{"formula": "Br5 I1 In1 Na2 Y1", "sg": "P1, triclinic", "xc": "hybrid DFT (HSE06)", "computed band gap [eV]": 3.94}
{"formula": "rhombohedral tungsten disulfide", "case": "+1.5% biaxial strain in the (0001) plane", "xc": "r²SCAN+D3(BJ)", "lowest q = 0 optical phonon frequency ν_opt (minus sign if imaginary) [cm^-1]": 295.2, "Tr(κ_L)/3 at 300 K [W m⁻¹ K⁻¹]": 116.1, "lattice thermal conductivity perpendicular to the c axis at 300 K [W m⁻¹ K⁻¹]": 172.2, "phonon thermal conductivity along the c-axis at 300 K [W m⁻¹ K⁻¹]": 3.825, "mean κ_lat of the monoisotopic crystal at T = 300 K [W m⁻¹ K⁻¹]": 157.4, "measured": "unstrained WS2 (P63/mmc): thermal conductivity = 53 W/(m K) (bilayer), thermal conductivity = 124 W/(m K) (in the basal plane, 295 K), thermal conductivity = 1.7 W/(m K) (along c, 295 K)"}
{"formula": "B2 N1 P1", "sg": "P-4m2, tetragonal", "xc": "DFT (PBEsol)", "remark": "doubtful: the gap is so narrow that the bands may be inverted", "conduction-band effective mass [mₑ]": 0.23}
{"formula": "Cs1 P1 S1 Se2", "sg": "Immm, orthorhombic", "case": "-0.8% uniaxial strain along [100]", "xc": "DFT (r2SCAN)", "cell volume per atom [Å³ per atom]": 33.9}
{"formula": "1T-Li2NiO2", "xc": "BLYP", "net magnetic moment μ [Bohr magnetons per atom]": 0.40}
{"formula": "Hf3VN4", "sg": "P-6m2", "xc": "DFT (PBEsol)", "electrical resistivity at 300 K [μΩ·cm]": 66.5}
{"formula": "Cs3InCl6", "sg": "R-3", "xc": "BLYP", "formation enthalpy [eV atom⁻¹]": -1.75}
{"formula": "rubidium magnesium cadmium fluoride Rb2MgCdF6", "sg": "Fm-3m, cubic", "xc": "DFT-LDA", "conduction-band effective mass [mₑ]": 0.49}
{"formula": "In2Al2N3Sb", "sg": "Pm", "xc": "hybrid DFT (HSE06)", "cell volume per atom [Å³ per atom]": 16.5}
{"formula": "indium gallium aluminum antimonide In2GaAl2Sb5", "sg": "Imm2, orthorhombic", "xc": "DFT (PBEsol)", "speed of sound (longitudinal, polycrystalline) [km s⁻¹]": 4.017, "isotropic aggregate V_S [km s⁻¹]": 2.238, "elastic-constant Debye temperature T_D [K]": 236.0}
{"formula": "Si (silicon)", "sg": "C2/m, monoclinic", "xc": "DFT (r2SCAN)", "cell volume per atom [Å³ per atom]": 20.9, "measured": "Si (Fd-3m): volume = 20.02 Å³/atom (300 K, diffraction)"}
{"formula": "lead mercury telluride Pb2Hg3Te5", "sg": "I-4m2, tetragonal", "case": "on the lattice of Cd2Hg3Te5", "xc": "hybrid DFT (HSE06)", "computed E_g^dir [eV]": 1.114}
{"formula": "In6NP4As", "sg": "R3", "case": "+2% biaxial strain in the (0001) plane", "xc": "GFN1-xTB (tight binding)", "cell volume per atom [Å³ per atom]": 25.6}
{"formula": "rhombohedral Ba2BiSbO6", "xc": "SevenNet-l3i5+D3(BJ) (machine-learned potential)", "cell volume per atom [Å³ per atom]": 15.9, "measured": "volume = 15.66 Å³/atom (diffraction)"}
{"formula": "Mg-Ti-Cu-In compound MgTiCu4In2", "sg": "P4/mmm, tetragonal", "xc": "SCAN", "cell volume per atom [Å³ per atom]": 15.0}
{"formula": "potassium gold copper selenide K2AuCuSe2", "sg": "C2/m, monoclinic", "xc": "DFT-LDA", "cell volume per atom [Å³ per atom]": 28.5}
{"formula": "barium calcium zinc germanide BaCa3Zn4Ge4", "sg": "C2/m, monoclinic", "xc": "PET-OMat-S (machine-learned potential)", "cell volume per atom [Å³ per atom]": 23.7}
{"formula": "Sc4InN2S", "sg": "P-6m2", "case": "on the lattice of Sc4InC2S", "xc": "DFT (PBEsol)", "computed band gap [eV]": 0.00}
{"formula": "Ag2 Cu1 Sb1 Se4", "sg": "I-4, tetragonal", "xc": "hybrid DFT (HSE06)", "conduction-band effective mass [mₑ]": 0.08}
{"formula": "zinc blende cadmium selenide", "sg": "F-43m, cubic", "case": "+2.4% biaxial strain in the (110) plane", "xc": "HSEsol", "computed band gap [eV]": 1.14, "measured": "unstrained CdSe (zincblende, F-43m): band gap = 1.7 eV (300 K)"}
{"formula": "Hf-Ta-Mo compound HfTaMo2", "sg": "Fm-3m, cubic", "xc": "SevenNet-0 (machine-learned potential)", "compression modulus [GPa]": 191}
{"formula": "Pt-Ag compound PtAg5", "sg": "P4/mmm, tetragonal", "xc": "DFT (r2SCAN)", "D_calc [g/cm³]": 12.07, "mean nearest-neighbour distance [Å]": 2.852, "cell parameter a [Å]": 2.863, "cell length c [Å]": 12.32, "d_min(Pt–any atom) [Å]": 2.841}
{"formula": "lanthanum nickel zinc germanide La2Ni4ZnGe3", "sg": "P-4m2, tetragonal", "xc": "MACE-MPA-0 (machine-learned potential)", "lowest q = 0 optical phonon frequency ν_opt (minus sign if imaginary) [cm^-1]": 61.44}
{"formula": "Cu2 Ga2 S1 Se3", "sg": "C2, monoclinic", "xc": "evGW0@r²SCAN", "computed band gap [eV]": 1.11, "measured": "CuGaS0.5Se1.5 (alloy, I-42d): band gap = 1.87 eV (experimental value quoted from Samanta)"}
{"formula": "cadmium mercury zinc telluride CdHgZn2Te4", "sg": "I-4, tetragonal", "xc": "r²SCAN0", "computed E_g^dir [eV]": 2.168}
{"formula": "ordered Sn0.75Si0.25O2", "sg": "Immm, orthorhombic", "xc": "B3LYP+SOC", "computed band gap [eV]": 3.67}
{"formula": "potassium aluminum silicide KAlSi", "sg": "P63/mmc, hexagonal", "xc": "DFT (r2SCAN)", "cell volume per atom [Å³ per atom]": 28.3}
{"formula": "TiMo2TaSi4", "sg": "Pmm2", "xc": "hybrid DFT (HSE06)", "cell volume per atom [Å³ per atom]": 14.7}
{"formula": "NiAs-type titanium monoselenide", "case": "+2% biaxial strain in the (11-20) plane, other dimensions held", "xc": "DFT (PBEsol)", "density of states within about 0.2 eV of the Fermi energy [states/eV per atom]": 0.569, "strain energy E_s [meV per atom]": 12.55, "mean biaxial stress (tension positive) [GPa]": 5.829}
{"formula": "cesium zinc phosphide CsZnP", "sg": "P63/mmc, hexagonal", "xc": "r²SCANh", "computed band gap [eV]": 1.18}
{"formula": "Al3 In1 P2 Sb2", "sg": "P-4m2, tetragonal", "xc": "r²SCANh+SOC", "computed E_g^dir [eV]": 1.717}
{"formula": "Zr-Ag-Zn compound Zr2AgZn", "sg": "P4/mmm, tetragonal", "xc": "hybrid DFT (HSE06)", "computed band gap [eV]": 0.00}